W2VSnTe8 in P3m1
functional: PET-OMat-S (machine-learned potential)
remark: doubtful: it includes the strain energy of another functional's geometry
formation energy: 0.0 eV per atom

HgSb2SeSCl2 in Cm, +2% biaxial strain parallel to (100)
functional: PBEsol+D3
calculated band gap: 1.1 eV

ZnInGaSe2Te2 in C2
functional: PET-OMat-S (machine-learned potential)
formation energy: -0.5 eV per atom

ZnGa2SnN4 in Pm
functional: HSEsol
calculated smallest direct gap: 1.436 eV

ZrS2 in Pca21
functional: PBEsol
remark: without LO-TO splitting
highest zone-center phonon frequency: 377 cm⁻¹
experiment: ZrS2 (P-3m1): highest zone-centre phonon = 335 cm⁻¹ (Raman at room temperature)

Ga4PAsSb2 in Amm2
functional: r²SCAN+rVV10
hole mass (harmonic mean over directions): 0.077 m_e
median energy of the optical transitions: 3.722 eV

TiMnCoSn in F-43m
functional: r2SCAN
formation energy: -0.1 eV per atom

ordered SnS1.5Se0.5 in C2/m
functional: rev-vdW-DF2
remark: doubtful: it relaxed to a cell whose proportions differ from the given one's by over 8%
volume: 24 Å³ per atom

MoPt3S8 in C2/m, at the lattice parameters of MoPt3Se8
functional: BEEF-vdW
remark: doubtful: the average over energy may be far from the value at the Fermi level itself, and can even change the other way
density of states within about 0.4 eV of the Fermi level: 0.358 states/eV per atom

CrSeBr in C2/m, at the lattice parameters of CrTeBr
functional: HSE06
remark: doubtful
hole mass (harmonic mean over directions): 1.605 m_e

Rb8AgAuBr6 in Immm, at the lattice parameters of Cs8AgAuBr6
functional: SG4
calculated band gap: 2.2 eV

C10H22MgN4O16P4 in P-1
functional: LDA
remark: doubtful
hole mass (harmonic mean over directions): 4.578 m_e

Hf6Si2BC in C2/m
functional: r2SCAN
density: 11.40 g/cm³
mean distance to the nearest neighbour: 2.384 Å
lattice constant a: 10.96 Å
lattice constant b: 3.477 Å
lattice constant c: 8.788 Å
β of the conventional cell: 90.17 °

ScAuSn in P-62m
functional: r2SCAN
formation energy: -0.7 eV per atom

FeZnTi2O6 in R3
functional: HSE06
largest spin moment on one atom: 3.678 μB

CaLaCuS3 in Cmcm
functional: BEEF-vdW
formation energy: -1.7 eV per atom

ScNi4Li in F-43m
functional: PBEsol
calculated band gap: 0.0 eV

W2Mo2Ni in P1, +0.75% biaxial strain in the (001) plane
functional: PET-OMat-S (machine-learned potential)
volume: 15 Å³ per atom

SrHfPb2O6 in F-43m
functional: PBE0
calculated smallest direct gap: 4.981 eV

IrNiZn6 in Pmm2
functional: r²SCAN+rVV10
volume: 13 Å³ per atom

Sb6MoO12 in R-3
functional: HSE06
calculated smallest direct gap: 3.136 eV
shear modulus (Hill average): 9.74 GPa
Young's modulus (Hill average): 23.30 GPa
elastic constant C11: 18.02 GPa
elastic constant C12: 5.19 GPa
elastic constant C13: 3.83 GPa

InSeO3F in P-1
functional: PBEsol
onset of strong absorption (10 per μm): 4.246 eV
reflectance at 589 nm: 11.24 %
refractive index at 589 nm: 2.008
extinction coefficient at 589 nm: 0.000
refractive index at 193 nm: 1.977
extinction coefficient at 193 nm: 0.972

CuRuFeAl in F-43m
functional: LDA
volume: 12 Å³ per atom

PbZrS3 in Pm-3m
functional: HSE06
density: 5.344 g/cm³
mean distance to the nearest neighbour: 2.690 Å
lattice constant a: 4.968 Å
mean distance from the S site to its 2 nearest neighbours: 2.484 Å

Rb2Sc2Bi2S in I4/mmm
functional: HSE06
calculated band gap: 0.0 eV

BaPdAgGa in R3m
functional: SevenNet-0 (machine-learned potential)
lowest optical phonon at the zone centre (negative if imaginary): 53.87 cm⁻¹

PdIn2 in Fm-3m
functional: SCAN
remark: doubtful: it includes the strain energy of another functional's geometry
formation energy: -0.5 eV per atom

RuInF6 in R-3m
functional: r2SCAN
remark: not the ground state
volume: 15 Å³ per atom

Nb3NiO8 in Cm
functional: PBEsol
density of states within about 0.4 eV of the Fermi level: 0.290 states/eV per atom
spin polarisation near the Fermi level: -46.76 %
shear modulus (Hill average): 54.33 GPa
Young's modulus (Hill average): 145.9 GPa
largest spin moment on one atom: 1.481 μB
Poisson's ratio (Hill average): 0.343

C8H32B6CrO2 in P21/c, at 3 GPa
functional: r²SCAN+rVV10
remark: not the ground state; without LO-TO splitting
highest zone-center phonon frequency: 3166 cm⁻¹

Ti5C6 in Cmmm
functional: MACE-MPA-0 (machine-learned potential)
lowest optical phonon at the zone centre (negative if imaginary): -117.6 cm⁻¹

Y4RuNi3 in I4/mmm, ordered I4/mmm structure with 42% unlike-atom pairs
functional: PBEsol
volume: 19 Å³ per atom